r2SCAN gives ordered Cs1.5Li1.5As (space group P-62m) a volume per atom of 42 Å3/atom.

When In1 Sc3 (P63/mmc) is measured, the volume is 23.13 Å³/atom (diffraction). r2SCAN predicts that In1 Sc3 (space group Pm-3m) has a volume per atom of 23 Å3/atom.

r2SCAN gives Na3 Pb4 Tl1 (space group I4122) a volume per atom of 29 Å3/atom.

r2SCAN predicts that Li10 Sm2 Zn3 (space group I4/mmm) has a volume per atom of 21 Å3/atom.

r2SCAN+U predicts that La2 Li1 Ni1 O6 (space group R-3) has a volume per atom of 11 Å3/atom.

r2SCAN predicts that Os1 P1 Ti1 (space group Ima2) has a volume per atom of 14 Å3/atom.

PBE predicts that Lu3Pd3Ge2Si (space group P-62m) has a volume per atom of 18 Å3/atom.

r2SCAN predicts that hexagonal MnNiGe has a volume per atom of 13 Å3/atom.